Computed values

* Zn4Ag4Au [I4/mmm, no. 139]: DFT (r2SCAN) (remark: doubtful: it includes the strain energy of another functional's geometry) formation energy -0.06 eV/atom
* ordered Cd0.8Zn0.2Te [I-4, no. 82], (100) face, 15.2 Å film: r2SCAN+D4 (remark: doubtful: it includes the strain energy of another functional's geometry) surface energy 0.60 J/m2
* Ti2BN [Cmcm, no. 63], (001) face, 4.5 Å film: HISS density of states within about 0.2 eV of the Fermi level 0.297 states/eV per atom
* MnRbFrF6 [F-43m, no. 216], neutral missing francium atom, 36-atom cell: HLE17 net spin moment of the cell 11 μB, largest spin moment on one atom 2.806 μB
* NiSeS, nitrogen incorporated on the sulfur sublattice in a sheet, 25% N: hybrid DFT (HSE06) (remark: doubtful: this method may have relaxed the cell to another structure than the given one) work function 5.44 eV
* PtTe2 [P6_3mc, no. 186]: r2SCAN+D3(BJ) lattice constant a 3.996 Å, lattice constant c 11.37 Å, density 9.507 g/cm³, mean distance to the nearest neighbour 2.690 Å, mean spacing of the layers 5.686 Å; vs expt.: PtTe2 (moncheite, P-3m1): density = 10.16 g/cm³
* Zr4Ti3N7 [P-1], neutral Zr vacancy (site 1 of 2), 28-atom cell: DFT (PBEsol) density of states within about 0.4 eV of the Fermi level 0.317 states/eV per atom
* Mn2La3N5 [Immm, no. 71], (100) face, 7.2 Å film: DFT (PBEsol) (remark: not the ground state) work function 2.83 eV
* IrN2 [P21/c], (001) surface, 6.9 Å film: TASK work function 4.33 eV
* NbKRb2O4 [I-42m, no. 121], neutral hydrogen in an interstitial position, 32-atom cell, from the pure elements: r2SCAN+D3(BJ) formation energy 1.42 eV
* Fe2Rh8PtAuGa4 [I4/mmm]: DFT (r2SCAN) (remark: doubtful: it relaxed to a cell whose proportions differ from the given one's by over 8%) bulk modulus 215 GPa
* C [R-3m, no. 166], substitutional phosphorus (site 1 of 2), 1 in 64: DFT (r2SCAN) (remark: doubtful: it includes the strain energy of another functional's geometry) substitution energy 3.29 eV
* wurtzite CdTe [P6_3mc, no. 186], cobalt incorporated on the cadmium sublattice, 1 in 18: DFT (PBEsol) computed widest gap near the Fermi level 0.403 eV, computed gap between filled and empty levels 0.403 eV; vs expt.: CdTe (P63mc): band gap = 1.47 eV (film, UV-Vis absorption)
* Fe2Co3Pd3 [P3m1]: EAM (force field) bulk modulus 167 GPa
* Ti2MgC [R3m, no. 160], (11-20) face, 9.2 Å film: DFT (LDA) density of states within about 0.2 eV of the Fermi level 0.824 states/eV per atom
* GaCuPd6 [P4/mmm, no. 123], neutral gallium-on-copper antisite, 32-atom cell: DFT (PBEsol) density of states within about 0.4 eV of the Fermi level 0.887 states/eV per atom
* Sc2CuS2Te2O14 [P-1]: DFT (PBEsol) volume 13.1 Å³/atom
* Al2Y6N [Fm-3m, no. 225], neutral hydrogen in an interstitial position, 36-atom cell: r2SCAN+D3(BJ) density of states within about 0.4 eV of the Fermi level 0.751 states/eV per atom
* SnZrS4 [P2_1/m, no. 11]: TASK computed band gap 1.85 eV
* Co4Mn [I4/m, no. 87]: r2SCAN+rVV10 density of states within about 0.2 eV of the Fermi level 0.678 states/eV per atom, spin polarisation near the Fermi level -57.80 %, largest spin moment on one atom 3.453 μB
* AlCoRhRu [P3m1, no. 156], (11-20) face, 4.1 Å film: hybrid DFT (HSE06) net magnetic moment 1.12 μB/atom
* Cu4Au3Rh [C2/m, no. 12], (100) face, 10.0 Å film: DFT (PBEsol) work function 5.05 eV
* CrRb2H5 [P4/mmm, no. 123], cobalt incorporated on the chromium sublattice, 1 in 4: MACE-MPA-0 (machine-learned potential) (remark: not the ground state) substitution energy -0.06 eV
* InAl2B2As5 [R3m], (11-20) surface, 5.7 Å film: hybrid DFT (HSE06) ionization energy 4.82 eV
* TiSi2 [C2/c, no. 15], tantalum incorporated on the titanium sublattice, 1 in 10: hybrid DFT (HSE06) density of states within about 0.4 eV of the Fermi level 0.229 states/eV per atom
* ZnAu5Sr [I-4m2, no. 119], (100) face, 10.7 Å film: r2SCAN+SOC work function 4.55 eV
* InZnSr3 [Cmcm, no. 63], (001) face, 11.3 Å film: DFT (r2SCAN) work function 2.87 eV
* In3AsSSe2 [Pmn2_1, no. 31]: hybrid DFT (HSE06) computed smallest direct gap 1.034 eV, hole mass (harmonic mean over directions) 1.127 m_e
* AlGa2NP2 [Cm, no. 8]: HISS computed widest gap near the Fermi level 1.122 eV, computed gap between filled and empty levels 1.122 eV
* In2Ba4O [I4_1/amd, no. 141], (001) face, 22.8 Å film: DFT (PBEsol) work function 2.59 eV
* Bi2La3Te [P-3m1, no. 164]: DFT (r2SCAN) lattice constant a 4.676 Å, lattice constant c 11.43 Å, density 7.385 g/cm³, mean distance to the nearest neighbour 3.292 Å, shortest distance between two atoms 3.281 Å
* GaRh2Mn [Fm-3m, no. 225], (110) face, 10.6 Å film: PET-OMat-S (machine-learned potential) surface energy 1.78 J/m2